DFT results

Formula & Space group & System & Functional & Result & lab value \\
\hline
rock-salt RbH & - & - & r2SCAN+rVV10 & atomic volume 26 Å^3/atom & volume 27.50 Å³/atom (diffraction) \\
KEuSiS4 & P21 & - & GGA-PBEsol & cell length a 6.460 Å; b-axis lattice constant 6.489 Å; lattice parameter c 8.636 Å; crystallographic angle β 107.81 deg & - \\
beta-Ga₂Se₃ & Cc & using the r²SCAN-relaxed structure & r2SCAN with independent particles and HSE06's gap, where absorption reaches 1 per μm & computed optical band gap 2.26 eV & band gap 1.96 eV (β, 300 K, indirect, electroabsorption) \\
Ca₄LaO(BO₃)₃ & Cm & - & r2SCAN+D4 & atomic volume 13 Å^3/atom & volume 13.01 Å³/atom (diffraction) \\
wolframite-type MgWO4 & P2/c & - & SCAN & cell length a 4.661 Å; b-axis lattice constant 5.676 Å; lattice parameter c 4.902 Å; crystallographic angle β 90.42 deg & a = 4.686, b = 5.674, c = 4.927 Å (powder XRD, on the paper's own axes) \\
Pb₇O₄(BO₃)Br₃ & C2/c & - & HSE & atomic volume 22 Å^3/atom & volume 21.17 Å³/atom (293 K, diffraction) \\
BiMn2O5 & Pbam & - & HSE06+D3 & spin magnetic moment of Mn 3.26 μB & - \\
AlB2-type TaB₂ & P6/mmm & - & revPBE & atomic volume 9 Å^3/atom & volume 8.98 Å³/atom (diffraction) \\
L12 Pd₃Sn & Pm3̄m & - & rev-vdW-DF2 & cell length a 4.010 Å & a = 3.975 Å \\
VMoO5 & P4/n & - & r²SCAN & cohesive energy per atom 5.80 eV/atom & - \\
TiOCl & Pmmn & - & HSEsol & shear modulus of a randomly oriented polycrystal 16.5 GPa; aggregate Young's modulus 39.5 GPa; isotropic Poisson ratio ν 0.200; C11 89.7 GPa; C12 24.5 GPa; C13 2.3 GPa & - \\
akimotoite (MgSiO₃) & - & - & r2SCAN+rVV10 & C33 382 GPa; C44 112 GPa; C66 158 GPa & C33 368 GPa (single crystal, Brillouin spectroscopy at room conditions), C44 106 GPa (ilmenite, single crystal), C66 152 GPa (ilmenite, single crystal) \\